Computed values

Ga2AuPt3Mg4 (C2); DFT (PBEsol); longitudinal sound velocity vl (polycrystalline) 4.114 km/s; polycrystalline transverse sound velocity 2.126 km/s; θD from elastic constants 272.5 K
Ge3TiO8 (Pmmm); vdW-DF-cx; theoretical Eg 1.32 eV
InGa2P2Sb (Imm2), -1.5% uniaxial strain along [010]; DFT-LDA; E(ε) − E(0) 1.836 meV/atom; tension-positive uniaxial stress -1.608 GPa
Zn5BeTe6 (P3m1); r2SCAN meta-GGA; static relative permittivity 10.0
AlGa3Sb4 (Amm2); HSE06 hybrid DFT; mean atomic volume 29.0 Å³ per atom
GeSn2Te2Se (C2); HSE06 hybrid DFT (remark: doubtful: it includes the strain energy of another functional's geometry); formation energy from the elements -0.21 eV per atom
BeSe (P-3m1); PET-MAD-S 1.6+D3(BJ) (machine-learned potential); average lattice thermal conductivity at room temperature 37.07 W m-1 K-1; 300 K lattice thermal conductivity (LTC) transverse to the c axis 54.24 W m-1 K-1; c-axis lattice thermal conductivity at room temperature 2.726 W m-1 K-1; average lattice thermal conductivity of the isotopically pure crystal at room temperature 43.54 W m-1 K-1
HfSe2 (P21/c); r2SCAN meta-GGA (remark: doubtful); relative permittivity εr (electronic contribution, averaged over directions) 11.48; orientationally averaged refractive index in the long-wavelength limit 3.389; vs expt.: HfSe2 (P-3m1): electronic permittivity = 7.25 (in the basal plane, FTIR micro-reflectance), refractive index = 2.84 (at 589 nm, only one index listed)
Na3KS2 (P-4m2); DSH; theoretical min. direct gap 4.570 eV
Cu2InMnSe4 (I-42m); PET-OMat-S (machine-learned potential) (remark: without LO-TO splitting); highest phonon wavenumber at q = 0 (without LO–TO splitting) 240 cm⁻¹
LaCsTe2 (R3m); vdW-DF-C09 (remark: doubtful: it includes the strain energy of another functional's geometry); formation energy from the elements -1.54 eV per atom
Ta2SrSi2C (P4/mmm); HSE06 hybrid DFT; formation energy from the elements -0.48 eV per atom